- VPtS2Se2 (P-3m1), (0001) biaxial strain, ε = +0.8%: vdW-DF-cx total magnetic moment per atom 0.2 μB/atom
- MnBr2 (C2/m), at 1 GPa: PBE total magnetic moment per atom 0.0 μB/atom
- TiV2NbO8 (Pm): r2SCAN total magnetic moment per atom 0.2 μB/atom
- MnAgAl2 (P4/mmm): PBEsol total magnetic moment per atom 0.5 μB/atom
- Cs6Mn2O5 (P42/mnm): r2SCAN total magnetic moment per atom 0.0 μB/atom
- MnVCS (P3m1), +2.4% biaxial strain in the (0001) plane, other dimensions held: PBE total magnetic moment per atom 0.5 μB/atom
- Fe7Co (Im-3m): PBE total magnetic moment per atom 2.3 μB/atom
- CoAl2 (P-3m1), ferromagnetically ordered: LDA total magnetic moment per atom 0.1 μB/atom
- RuRh2Co2 (I4/mmm): PBE total magnetic moment per atom 0.8 μB/atom
- MnZn3 (Pm-3m): LDA (remark: not the ground state) total magnetic moment per atom 0.4 μB/atom
- MnCoC2O6 (R-3): PBEsol total magnetic moment per atom 0.2 μB/atom
- CoPt2Al (P3m1), 10 GPa: optB86b-vdW total magnetic moment per atom 0.3 μB/atom
- B20 MnSi (P213), -2.4% biaxial strain in the (001) plane, other dimensions held: PBEsol total magnetic moment per atom 0.4 μB/atom [experiment: unstrained MnSi (cubic B20, P213): saturation moment per atom = 0.2 μB (single crystal, SQUID magnetometry)]
- CuCrO2 (C2/m), +1% biaxial strain in the (001) plane, other dimensions held: PBEsol total magnetic moment per atom 0.0 μB/atom
- CaMn2Ga2 (I4/mmm): vdW-DF2 total magnetic moment per atom 1.1 μB/atom
- MnSb2Se4 (C2/m), spins alternating (001) planes: LDA total magnetic moment per atom 0.0 μB/atom